Th(SO$_{4}$)$_{2}$ in P4/nnc by DFT-r2SCAN (remark: without LO-TO splitting) => top zone-centre optical mode 1266 cm⁻¹
neighborite (sodium magnesium fluoride) by r²SCAN+rVV10 (remark: without LO-TO splitting) => top zone-centre optical mode 506 cm⁻¹
Ge$_{2}$As$_{2}$Se$_{3}$S$_{2}$ in P$\bar{3}$m1 by r²SCAN+rVV10 (remark: without LO-TO splitting) => top zone-centre optical mode 285 cm⁻¹
potassium azide in R$\bar{3}$m by DFT-r2SCAN (remark: without LO-TO splitting) => top zone-centre optical mode 2056 cm⁻¹; vs measured: KN3 (I4/mcm): highest zone-centre phonon 2030 cm⁻¹ (powder, IR spectroscopy)
Na$_{2}$PdF$_{6}$ in P321 by DFT-r2SCAN (remark: without LO-TO splitting) => top zone-centre optical mode 619 cm⁻¹
Zn$_{2}$(TeO$_{3}$)Cl$_{2}$ in Pccn by r²SCAN+rVV10 (remark: without LO-TO splitting) => top zone-centre optical mode 798 cm⁻¹
SrPb2Se3 in P-3m1 by r²SCAN+rVV10 (remark: without LO-TO splitting) => top zone-centre optical mode 169 cm⁻¹
BaP3 in C2/m by r²SCAN+rVV10 (remark: without LO-TO splitting) => top zone-centre optical mode 450 cm⁻¹
Rb$_{2}$UHfO$_{6}$ in P4/mmm by DFT-r2SCAN (remark: without LO-TO splitting) => top zone-centre optical mode 771 cm⁻¹
rubidium tribromide in Cmcm by r²SCAN+rVV10 (remark: without LO-TO splitting) => top zone-centre optical mode 228 cm⁻¹
Ta$_{2}$Pt$_{2}$GaAl in P$\bar{4}$m2 by DFT-HSE06 (remark: without LO-TO splitting) => top zone-centre optical mode 321 cm⁻¹
wurtzite lithium iodide by r²SCAN+rVV10 (remark: without LO-TO splitting) => top zone-centre optical mode 313 cm⁻¹; vs measured: LiI (Fm-3m): highest zone-centre phonon 144 cm⁻¹ (film, far-infrared transmission)
RhPS in P2$_{1}$3 by DFT-r2SCAN (remark: without LO-TO splitting) => top zone-centre optical mode 469 cm⁻¹
Rb$_{4}$Nb$_{3}$SbO$_{12}$ in R$\bar{3}$m by DFT-r2SCAN (remark: without LO-TO splitting) => top zone-centre optical mode 825 cm⁻¹
BaNd$_{2}$PtO$_{5}$ in P4/mbm by DFT-r2SCAN (remark: without LO-TO splitting) => top zone-centre optical mode 717 cm⁻¹
RbI2Br in Pnma by r²SCAN+rVV10 (remark: without LO-TO splitting) => top zone-centre optical mode 170 cm⁻¹
NaBP2O7 in P21/c by r²SCAN+rVV10 (remark: without LO-TO splitting) => top zone-centre optical mode 1333 cm⁻¹
CsSbS$_{2}$ in C2/c by r²SCAN+rVV10 (remark: without LO-TO splitting) => top zone-centre optical mode 343 cm⁻¹
lead tellurite in P2$_{1}$/c by r²SCAN+rVV10 (remark: without LO-TO splitting) => top zone-centre optical mode 744 cm⁻¹
Sm$_{2}$WSiO$_{8}$ in I$\bar{4}$ by DFT-r2SCAN (remark: without LO-TO splitting) => top zone-centre optical mode 940 cm⁻¹
Zn$_{2}$ScSbO$_{6}$ in R3 by DFT-r2SCAN (remark: without LO-TO splitting) => top zone-centre optical mode 720 cm⁻¹
lithium metavanadate in R3c by r²SCAN+rVV10 (remark: without LO-TO splitting) => top zone-centre optical mode 920 cm⁻¹
FLiBe in Pnma by r²SCAN+rVV10 (remark: without LO-TO splitting) => top zone-centre optical mode 917 cm⁻¹
Rb2Ti6O13 in C2/m by DFT-HSE06 (remark: without LO-TO splitting) => top zone-centre optical mode 975 cm⁻¹
chalcopyrite zinc germanium phosphide in I$\bar{4}$2d by r²SCAN+rVV10 (remark: without LO-TO splitting) => top zone-centre optical mode 398 cm⁻¹; vs measured: highest zone-centre phonon 399 cm⁻¹ (optical phonon spectroscopy)
Pb3Te2Se in P-3m1 by r²SCAN+rVV10 (remark: without LO-TO splitting) => top zone-centre optical mode 134 cm⁻¹
LiBr3·H2O in Cm by r²SCAN+rVV10 (remark: without LO-TO splitting) => top zone-centre optical mode 3728 cm⁻¹
barium perrhenate in I4/m by DFT-r2SCAN (remark: without LO-TO splitting) => top zone-centre optical mode 1020 cm⁻¹
CaMgN$_{2}$H$_{2}$ in P3m1 by DFT-r2SCAN (remark: without LO-TO splitting) => top zone-centre optical mode 3423 cm⁻¹
LaTiTaO6 in P321 by DFT-r2SCAN (remark: without LO-TO splitting) => top zone-centre optical mode 806 cm⁻¹
LiBeP in P6$_{3}$/mmc by DFT-HSE06 (remark: without LO-TO splitting) => top zone-centre optical mode 710 cm⁻¹
NaLi(NO3)2 in Pc by DFT-r2SCAN (remark: without LO-TO splitting) => top zone-centre optical mode 1466 cm⁻¹